DFT results

orthorhombic intermetallic WFeIr₂ in Cmcm / r²SCAN / density ρ: 18.70 g/cm^3 / signed distance to the hull of all other phases (positive above): 58 meV/atom / cohesive energy: 6.95 eV/atom / electronic DOS g(EF): 0.50 per eV per atom
orthorhombic cadmium aluminum sulfide Cd₂Al₄S₇ in Fmm2 / r²SCAN+rVV10 / density ρ: 3.17 g/cm^3 / signed distance to the hull of all other phases (positive above): 32 meV/atom / cohesive energy: 4.09 eV/atom
orthorhombic calcium carbide CaC₄ in Cmcm / r²SCAN / density ρ: 2.47 g/cm^3 / signed distance to the hull of all other phases (positive above): 175 meV/atom / cohesive energy: 6.47 eV/atom / electronic DOS g(EF): 0.09 per eV per atom
CsAgZrTe2S in Pnma / r²SCAN+rVV10 / bulk modulus B: 31 GPa
Th3Os2Ir2Si4 in Immm / r²SCAN / density ρ: 12.36 g/cm^3 / cohesive energy: 7.08 eV/atom / electronic DOS g(EF): 0.538 per eV per atom
monoclinic Mg1 Na2 O4 Si1 in Pc / HSE / atomic volume: 12.7 Å³/atom; vs lab value: volume = 12.65 Å³/atom (diffraction)
monoclinic intermetallic Mo₅Os₄Ir₁₅ in C2/m / r²SCAN / E_form: -0.26 eV/atom
tetragonal MgF₂ (110) / r²SCAN / valence band maximum below the vacuum level: 9.29 eV